ScHfPd4Ga2 [P-6m2]
functional: r2SCAN
lattice parameter a: 4.271 angstrom
unit-cell parameter c: 8.554 angstrom

ordered WS1.4Se0.6, freestanding sheet
functional: PBEsol
lattice parameter a: 3.184 angstrom
b-axis length: 27.51 angstrom
vertical distance between the top and bottom atoms: 3.470 angstrom

monoclinic H2CdO2
functional: r2SCAN
lattice parameter a: 6.575 angstrom
b-axis length: 10.22 angstrom
unit-cell parameter c: 3.428 angstrom
measured: b = 10.223 Å (X-ray diffraction, on the paper's own axes)

Pt2NiAgAl6 [P3m1]
functional: r2SCAN
lattice parameter a: 4.196 angstrom
unit-cell parameter c: 10.29 angstrom
D_calc: 7.603 g/cm3
mean nearest-neighbour (NN) spacing: 2.501 angstrom
minimum interatomic distance: 2.451 angstrom

HfTi4N4 [I4/m], bismuth dopant on a titanium site (BiTi), 1 in 16
functional: r2SCAN
lattice parameter a: 6.907 angstrom
unit-cell parameter c: 4.279 angstrom
average distance from the dopant site to its 5 nearest neighbors: 2.439 angstrom
lattice volume change on a per-atom basis: 3.548 %

HfCu4Al [F-43m]
functional: r2SCAN
lattice parameter a: 6.882 angstrom

BeCd3Te4 [P-43m], gallium dopant on a cadmium site (GaCd), 1 in 12
functional: r2SCAN
lattice parameter a: 6.328 angstrom
average distance from the dopant site to its 4 nearest neighbors: 2.800 angstrom
lattice volume change on a per-atom basis: -0.041 %

Ca2PbBr6, selenium dopant on a bromine site (SeBr) (next to 1 Ca and 2 Pb) in a sheet, 1 in 18
functional: HSE06
lattice parameter a: 4.313 angstrom
b-axis length: 22.65 angstrom
vertical distance between the top and bottom atoms: 3.270 angstrom
average distance from the dopant site to its 3 nearest neighbors: 2.936 angstrom
relative change in area per atom: -0.755 %

kotulskite (PdTe) [P63/mmc]
functional: r2SCAN
lattice parameter a: 4.183 angstrom
unit-cell parameter c: 5.739 angstrom
measured: a = 4.152, c = 5.671 Å (NiAs-type hexagonal, powder X-ray diffraction)

1T-titanium diselenide [P-3m1], molybdenum dopant on a titanium site (MoTi), 1 in 9
functional: r2SCAN+rVV10
lattice parameter a: 3.529 angstrom
unit-cell parameter c: 6.110 angstrom
average distance from the dopant site to its 6 nearest neighbors: 2.579 angstrom
lattice volume change on a per-atom basis: -0.256 %

Zr3Ti2Ag [P4/mmm]
functional: r2SCAN
lattice parameter a: 3.099 angstrom
unit-cell parameter c: 12.61 angstrom
D_calc: 6.542 g/cm3
mean nearest-neighbour (NN) spacing: 3.012 angstrom
minimum interatomic distance: 2.987 angstrom

ZrCuSi [Pnma], zinc dopant on a copper site (ZnCu), 1 in 8
functional: r2SCAN
lattice parameter a: 6.518 angstrom
b-axis length: 3.924 angstrom
unit-cell parameter c: 7.280 angstrom
average distance from the dopant site to its 4 nearest neighbors: 2.488 angstrom
lattice volume change on a per-atom basis: 0.562 %